formula; symmetry; system; experiment; method; remark; result
pyrite-type PdAs2; -; neutral native palladium interstitial, 24-atom cell, As-rich growth conditions; -; DFT (PBE); -; ΔEf 2.8 eV
monoclinic YCeAg2Se4 (100); No. 12; thickness t = 12.3 Å; -; PBE0; -; largest local magnetic moment (spin contribution) 0.989 Bohr magnetons
orthorhombic Ti3WSi4; No. 25; scandium atom occupying a titanium lattice site (site 1 of 3), 1/12 substitution; -; DFT-LDA; -; mean density of states in a window of roughly ±0.4 eV centred on EF 0.609 states/eV per atom
tetragonal ZrNbCN (110); No. 123; thickness t = 6.7 Å; -; DFT-LDA; -; theoretical VBM–CBM gap 0.0 eV
cubic Mg2Si; No. 225; -; volume = 21.34 Å³/atom (diffraction); DFT (PBE); -; V/N 21 Å³ per atom
B27-TiB (001); -; thickness t = 6.8 Å; -; DFT (PBEsol); -; "⟨dNN⟩ 2.001 Å; slab thickness between the outermost nuclei 5.657 Å; shortest interatomic contact 1.723 Å"
orthorhombic SnGeSe2; No. 26; free-standing 2D crystal, 2-layer; -; DFT (PBE); doubtful; ionization potential 4.2 eV
BaCaTiNbO6; P4mm; -; -; r2SCAN meta-GGA; -; mean density of states in a window of roughly ±0.4 eV centred on EF 0.214 states/eV per atom